[r2SCAN] Mg3Fe3Ti2O12 in P1 (remark: the magnetic order is undecided): maximum on-site magnetic moment = 3.77 μB, saturation magnetization = 0.00 T
[r²SCAN+U] iron oxide Fe2O3 in #15: maximum on-site magnetic moment = 3.88 μB, saturation magnetization = 0.00 T, energy advantage of parallel spin alignment over the best alternative arrangement = -221 meV per magnetic atom; vs experiment: Fe2O3 (maghemite): saturation magnetisation = 0.478 T (300 K); Fe2O3 (α, corundum, R-3c): ordered moment = 5 μB (for Fe)
[r²SCAN+rVV10] thallium copper oxide Tl2Cu2O3 in #12: maximum on-site magnetic moment = 0.52 μB, saturation magnetization = 0.00 T, energy advantage of parallel spin alignment over the best alternative arrangement = -102.5 meV per magnetic atom
[PBE] intermetallic TiFeRh2 in #225: maximum on-site magnetic moment = 3.12 μB, saturation magnetization = 0.80 T, absolute spin polarisation at the Fermi level = 85 %, energy advantage of parallel spin alignment over the best alternative arrangement = 62 meV per magnetic atom
[r²SCAN+rVV10] cobalt iodide CoI2 in #122: maximum on-site magnetic moment = 2.39 μB, saturation magnetization = 0.00 T, energy advantage of parallel spin alignment over the best alternative arrangement = -55 meV per magnetic atom
[r2SCAN] tungsten manganese boride W3MnB4 in #38: maximum on-site magnetic moment = 2.57 μB, saturation magnetization = 0.35 T, absolute spin polarisation at the Fermi level = 5 %, energy advantage of parallel spin alignment over the best alternative arrangement = 1 meV per magnetic atom
[r²SCAN+U] ScCrO4 in I41/amd: maximum on-site magnetic moment = 0.81 μB, saturation magnetization = 0.17 T, energy advantage of parallel spin alignment over the best alternative arrangement = 6.4 meV per magnetic atom
[r2SCAN] double perovskite Ba2CdO6Re: maximum on-site magnetic moment = 0.44 μB, saturation magnetization = 0.08 T, energy advantage of parallel spin alignment over the best alternative arrangement = 12 meV per magnetic atom; vs experiment: Ba2CdO6Re (I4/m): saturation moment per atom = 0.021 μB (polycrystal, 2 K, magnetometry at 7 T)